In2H2O2SeS (Pm) by DFT-r2SCAN -> average volume per atom 16.5 Å3/atom
InGa5PBi5 (P3m1) by DFT-PBEsol -> average volume per atom 30.6 Å3/atom
WV4C4 (I4/m) by SG4 -> average volume per atom 9.8 Å3/atom
ordered Rb0.5Li2.5H2At (C222) by DFT-r2SCAN -> average volume per atom 18.6 Å3/atom
ordered Sc0.75Ga0.25N (Cmmm) by PET-OMAD-S (machine-learned potential) -> average volume per atom 10.7 Å3/atom
Ag2Au (C2/m) by MACE-MPA-0 (machine-learned potential) -> average volume per atom 18.0 Å3/atom
ordered Sc0.5Al0.5N (I41/amd), (001) biaxial strain, ε = +1.5% by DFT-r2SCAN -> average volume per atom 10.2 Å3/atom
RhAgSe2 (R-3m) by DFT (LDA) -> average volume per atom 18.1 Å3/atom
ordered GeSe0.8Te0.2 (Immm) by DFT-PBEsol -> average volume per atom 22.4 Å3/atom
Cs2Li2Cd2Te3Se (C2) by r²SCAN+D3(BJ)-ATM -> average volume per atom 32.3 Å3/atom
Sc2O2Se (P-3m1) by rVV10 -> average volume per atom 14.8 Å3/atom
In5N4Sb (I-4) by PBEsol+D3(BJ) -> average volume per atom 18.1 Å3/atom
SO2 (sulfur(IV) oxide) (P1), 0.5 GPa by r²SCAN+D3(BJ)-ATM -> average volume per atom 17.1 Å3/atom [expt.: SO2 (Aea2) at ambient pressure: volume = 18.45 Å³/atom (143 K, diffraction)]
PdNi2Si2 (P4/mbm) by DFT-PBEsol -> average volume per atom 11.8 Å3/atom
ordered In0.6Ga0.4As0.8P0.2 (R3m) by DFT-r2SCAN -> average volume per atom 25.6 Å3/atom
AuCs2Br (Fm-3m) by DFT-PBEsol -> average volume per atom 37.6 Å3/atom
ordered NbHfGe0.5Si0.5 (P4mm) by r²SCAN+SOC -> average volume per atom 17.8 Å3/atom
K2TaNb5O16 (P1) by DFT-r2SCAN -> average volume per atom 13.2 Å3/atom
Al4Cu3Ru (P4/mmm) by MACE-MPA-0 (machine-learned potential) -> average volume per atom 13.3 Å3/atom
Co4AgNb (F-43m) by TM (remark: doubtful) -> average volume per atom 12.4 Å3/atom
BiIn4Sb2Se (I-42m) by GAM -> average volume per atom 39.8 Å3/atom
CrTa7 (Cmmm) by SevenNet-l3i5 (machine-learned potential) -> average volume per atom 17.7 Å3/atom
In4YAs5 (I-4m2) by DFT-HSE06 -> average volume per atom 29.6 Å3/atom
HfIrGe (P-6m2) by HISS+SOC -> average volume per atom 16.2 Å3/atom